Compound	Symmetry	expt.	Theory	Volume [A^3/atom]
cubic potassium germanium fluoride	-	K2GeF6 (P-3m1): volume 14.13 Å³/atom (diffraction)	r2SCAN+rVV10	15
LiGaPb2O6	P-31m	-	PBEsol	12
InAlSe3	Cc	-	r2SCAN	28
Sc-Pd-Bi compound ScPd6Bi	P4/mmm	-	PBEsol	16
Sb4SeTe5	Imm2	-	PBEsol	30
tantalum niobium sulfide (TaNb3S8)	Immm	-	PET-OMAD-S (machine-learned potential)	20
Al2SSe2	Imm2	-	PBEsol	24
BeZn3SeTe3	Cm	-	HSE06	26
Co-Pt-Al compound Co5PtAl2	Amm2	-	PBEsol	12
V-Cr-Mn compound V2CrMn	Fm-3m	-	PBEsol	12
cadmium zinc sulfide (CdZnS2)	Pmc21	-	r2SCAN+D3(BJ)	22
Ti-Nb-Bi compound Ti6NbBi	Amm2	-	r2SCAN	18
Pt-Co-Al compound PtCo3Al4	Im-3m	-	r2SCAN	12
BaCaAg2Te2F2	P4mm	-	SevenNet-l3i5 (machine-learned potential)	24
InAl4P4Sb	Imm2	-	GFN1-xTB (tight binding)	23
BaAsF	Cmcm	-	r2SCAN	24
Cu2ZnSiS3Te	Cc	-	SevenNet-0 (machine-learned potential)	20
Nb3O2N	P4/mmm	-	SOGGA	12
La-Ru-Ni-Ga compound LaRuNiGa2	P4/nmm	-	MACE-MPA-0 (machine-learned potential)	19
RbCdSbBr6	P312	-	r2SCAN	38
Ni-Rh-Al compound NiRh3Al8	Pm-3m	-	PBEsol	16
calcium hafnium thorium bromide (Ca2HfThBr12)	Pmm2	-	SevenNet-0+D3(BJ) (machine-learned potential)	28
Rb4Zn2PbSn	Amm2	-	r2SCAN	40
Hf2SeS3	Pm	-	rVV10	24